Calculated properties

We ran r2SCAN on the (111) surface of ZrPt6Sn [Fm-3m] and found that its surface energy is 1.61 J/m².

We ran r2SCAN on the (110) surface of quaternary Heusler MnCoNiSn [F-43m] and found that its work function is 4.52 eV.

When the point defect B$_\text{i}$ in intermetallic NaCaPd$_8$Al$_2$ [No. 129] is calculated with r2SCAN, the binding energy of one added B atom is 2.29 eV, the volume that one added B atom takes up is 6.8 Å³ and the change of the cell's net moment with one B atom added is 0.00 μB.

When cupric molybdate (CuMoO$_4$) [No. 74] is calculated with r²SCAN+U+rVV10, the shear modulus is 24 GPa and the Young's modulus is 65 GPa.

When the potassium thallium platinum telluride K$_3$TlPt$_2$Te$_4$ [No. 5] is calculated with the study of doping limits (r²SCAN+rVV10, against HSE06's band edges), the n-type doping limit below the conduction-band bottom is 0.10 eV.

When OsSbS [Pbca] is calculated with r²SCAN+rVV10, the shear modulus is 115 GPa and the Young's modulus is 281 GPa.

When MoB4 [R-3m] is calculated with r²SCAN+rVV10, the bulk modulus is 289 GPa.

When SnHPO3 [R3] is calculated with r2SCAN, the formation energy is -1.59 eV per atom.

We ran vdW-DF3-opt2 on TiSi$_{15}$Se$_{16}$S$_{16}$ [No. 1] and found that its net magnetic moment is 0.00 μB per atom.

When the niobium gallium germanide Nb$_2$Ga$_5$Ge [No. 115] is calculated with r2SCAN, the net magnetic moment is 0.00 μB per atom.

When the intermetallic NiPt$_3$Zn$_4$ (101) surface [No. 139] is calculated with RPBE (remark: on the NiPtZn2 side of (101), next to Ni), the barrier to splitting adsorbed H2 in RPBE is 0.09 eV and the transition-state energy for splitting H2 in RPBE is -0.06 eV.

Experimentally, Bi2O3 (P21/c) has a formation enthalpy of -571 kJ/mol (298 K). We ran r²SCAN+D4 on bismuth sesquioxide (Bi$_2$O$_3$) [No. 12] and found that its formation energy is -1.30 eV per atom.

We ran DD-RSH-CAM with spin-orbit coupling on the thallium zinc tantalum oxide Tl$_3$Zn$_2$Ta$_3$O$_{14}$ [No. 166] and found that its calculated excess of the least direct gap over the band gap by DD-RSH-CAM is 0.17 eV.

When Hf$_5$BN$_4$ [No. 87] is calculated with r2SCAN, the density is 13.23 g/cm³, the energy above competing phases is -1 meV/atom, the cohesive energy is 7.43 eV/atom and the states at Fermi level is 0.23 per eV per atom.

When Mg9CdZn10O20 [Pm] is calculated with G₀W₀@r²SCAN, the calculated band gap by G0W0 is 4.18 eV.

When Cs$_2$Ag$_2$SnTe$_2$S$_2$ [No. 15] is calculated with r²SCAN+rVV10, the volume is 32.4 Å³ per atom.

When Zn4Be3H4Te5 [P-4] is calculated with r²SCAN+rVV10, the net magnetic moment is 0.00 μB per atom.

When the (131) surface plane of lutetium tantalum carbide LuTa$_5$C$_6$ [No. 12] is calculated with r2SCAN, the surface energy is 1.64 J/m².

In the lab, MoO3 (orthorhombic alpha-MoO3, Pnma) shows a smallest direct gap of 3.2 eV (nanostructure, diffuse reflectance spectroscopy). In the lab, MoO3 (orthorhombic, Pnma) shows a density of 4.71 g/cm³. We ran HSE06 on molybdic anhydride (MoO$_3$) [No. 197] and found that its calculated least direct gap is 2.68 eV, its density is 4.30 g/cm³ and its energy above competing phases is 6 meV/atom.

When the ordered TlMg$_6$Zn$_6$Te$_{6.5}$Se$_{6.5}$ (11-20) surface [No. 146] is calculated with r2SCAN (remark: may be polar), the surface energy is 0.47 J/m².

We ran r²SCAN+rVV10 on the (001) surface of Lu2HfSnS6 [C2/m] and found that its ionization potential is 5.51 eV.

When intermetallic Fe$_2$VAl [No. 123] is calculated with HSE06, the calculated least direct gap is 1.20 eV.

When the mercury nickel oxide Hg$_2$Ni$_2$O$_7$ [No. 227] is calculated with r2SCAN, the shear modulus is 72 GPa and the Young's modulus is 192 GPa.

We ran r2SCAN on Cs$_3$KCo$_2$W$_2$N$_7$ [No. 63] and found that its density is 5.52 g/cm³, its cohesive energy is 4.51 eV/atom and its states at Fermi level is 0.187 per eV per atom.